DFT results

## Mg$_4$TiSnO$_8$ (F$\bar{4}$3m)
DFT-PBEsol results
theoretical minimum vertical band gap: 2.958 eV

## hexagonal PtSn, -1% strain applied along the [11$\bar{2}$0] axis
WC results
N(E$_F$): 0.390 states/eV per atom
average Fermi velocity: 9.447 10⁵ m/s

## Cs$_2$YTa$_2$O$_8$ (P4/mmm)
SevenNet-0 (machine-learned potential) results
Hill-averaged shear modulus G$_H$: 19.89 GPa
Young's modulus E in the Hill approximation: 53.30 GPa
single-crystal elastic constant C11: 176.8 GPa
single-crystal elastic constant C12: 8.90 GPa
single-crystal elastic constant C13: 27.14 GPa
single-crystal elastic constant C33: 63.67 GPa

## B2 RhAl (Pm$\bar{3}$m)
DFT-PBEsol results
DOS within ~0.2 eV of E$_F$: 0.268 states/eV per atom

## ordered Sc$_{0.5}$In$_{0.5}$N (R$\bar{3}$m), (0001) biaxial strain, ε = -2.4%
DFT-PBEsol results
static k value: 36

## ordered AuBr$_{0.5}$Cl$_{0.5}$ (I4$_1$md)
r2SCAN+D3(BJ)-ATM results
static k value: 5

## TaSbO$_5$ (P2/m)
DFT-PBEsol results
atomic volume: 12 Å^3/atom

## wurtzite AlN (P6$_3$mc)
DFT-PBEsol results
hole eff. mass (directional harmonic avg.): 0.636 m_e

## SrCa$_2$Cu$_3$O$_6$ (Cmmm)
DFT-PBE results
atomic volume: 13 Å^3/atom

## HfWO$_4$ (P4/mmm)
LAK results
DOS within ~0.2 eV of E$_F$: 0.747 states/eV per atom

## WS2, sheet, +2% uniaxial strain in its plane, at right angles to a shortest lattice vector, other dimensions held
MACE-MPA-0+D3(BJ) (machine-learned potential) results
minimum optical phonon frequency ω$_{min}$ at the Γ point (imaginary modes negative): 262.7 cm-1

## TaNb$_2$CN$_2$ (C2)
DFT (LDA) results
shortest center-to-vertex distance in the N coordination polyhedron: 2.208 Å
longest N–X distance (X = first-shell neighbor): 2.221 Å

## ordered Si$_{0.5}$Ge$_{0.5}$ (Pmma), at 6 GPa
SevenNet-l3i5 (machine-learned potential) results
remark: without LO-TO splitting
maximum zone-center phonon frequency (no LO-TO splitting): 494 cm-1
measured: Si0.5Ge0.5 (diamond-type random alloy, Fd-3m): highest zone-centre phonon 490 cm⁻¹ (film, 300 K, Raman scattering)

## calcite-type AlBO3 (R-3c), -3% biaxial strain in the (0001) plane
PET-OMat-S (machine-learned potential) results
ΔE vs. the undeformed cell: 26.70 meV/atom
average in-plane normal stress (+ tensile, − compressive): -18.93 GPa

## Nb2TiWO8 (Cm), +1.5% uniaxial strain along [001], other dimensions held
DFT (r2SCAN) results
DOS within ~0.4 eV of E$_F$: 0.335 states/eV per atom
longitudinal stress in uniaxial tension (+) or compression (−): -3.539 GPa

## bcc Ba
revPBE results
remark: doubtful
average Fermi velocity: 3.288 10⁵ m/s

## ScFeRh (Imma)
DFT-PBE results
a-axis lattice constant: 4.823 Å
lattice constant b: 5.386 Å
c-axis lattice parameter: 7.146 Å
density: 7.289 g/cc
average nearest-neighbour interatomic distance: 2.614 Å
shortest center-to-vertex distance in the Fe coordination polyhedron: 2.411 Å

## ordered Ga$_{0.5}$Al$_{0.5}$N (P3m1), P3m1 ordered phase, 50% dissimilar pairs
PET-OMat-S (machine-learned potential) results
relative energy vs. the P3m1 ordering with 33% heteroatomic pairs: 0.521 meV/atom

## TaVH (Cm), (001)-plane biaxial strain: +1.5%, cell clamped out of plane
DFT-PBEsol results
average nearest-neighbour interatomic distance: 1.847 Å
shortest center-to-vertex distance in the H coordination polyhedron: 1.789 Å
longest H–X distance (X = first-shell neighbor): 1.963 Å

## rhombohedral NaNbO$_3$ (R3c)
MACE-MPA-0 (machine-learned potential) results
Hill-averaged shear modulus G$_H$: 40.14 GPa
Young's modulus E in the Hill approximation: 105.8 GPa
total energy with respect to the R$\bar{3}$ structure: 7.54 meV/atom
ν$_H$: 0.319
aggregate compressional wave velocity V$_P$: 5.907 km s⁻¹
aggregate shear-wave velocity V$_S$: 3.049 km s⁻¹

## Pb2BiNbO6 (Amm2), -2% uniaxial strain along [001]
DFT-PBE results
longest Nb–X distance (X = first-shell neighbor): 1.926 Å
⟨ε$_⊥$⟩: 0.356 %

## RbBr (Pm-3m)
PBEsol+D3(BJ) results
atomic volume: 32 Å^3/atom
measured: RbBr (Fm-3m): volume 40.65 Å³/atom (diffraction)

## Cd$_3$SeTe$_2$ (I$\bar{4}$m2)
PBE0@PBE results
remark: doubtful: the k-mesh, or the interpolation on it, may be too coarse
theoretical bandgap energy: 2.0 eV

## Ba$_5$As$_3$H (P6$_3$/mcm)
HSE06@PBE results
theoretical minimum vertical band gap: 1.131 eV

## Ti$_2$TaCo$_6$Al$_3$ (Pmm2), (001) biaxial strain, ε = +1%
EAM (force field) results
ΔE vs. the undeformed cell: 1.036 meV/atom
average in-plane normal stress (+ tensile, − compressive): 1.167 GPa

## LaLuO$_3$ (P3m1)
SCAN results
atomic volume: 14 Å^3/atom

## rock-salt LiF, +0.8% strain applied along the [001] axis
DFT (LDA) results
ΔE vs. the undeformed cell: 0.060 meV/atom
longitudinal stress in uniaxial tension (+) or compression (−): 1.068 GPa

## SnSi3C2Ge2 (Pmm2), +2.4% biaxial strain in the (001) plane
DFT-PBEsol results
remark: doubtful
ΔE vs. the undeformed cell: 7.381 meV/atom

## ordered WSe$_{1.5}$Te$_{0.5}$, 2D form
hybrid DFT (HSE06) results
remark: doubtful
E$_{vac}$ − E$_{CBM}$: 3.2 eV

## Ba$_2$SrSi$_6$N$_2$O$_{12}$ (P3), at 3 GPa
DFT (r2SCAN) results
theoretical bandgap energy: 5.4 eV

## TaRu3 (Pm-3m)
DFT-PBE results
atomic volume: 15 Å^3/atom

## LuBi2O4Cl (P4/mmm)
HSE06@PBE results
theoretical bandgap energy: 2.5 eV